LiC6O5N2H5 (P21/m): theory against experiment

Volume: measured: 9.64 Å³/atom (293 K, diffraction) | calculated: r²SCAN+rVV10 8.97 Å³/atom; r²SCAN+D4 9.11 Å³/atom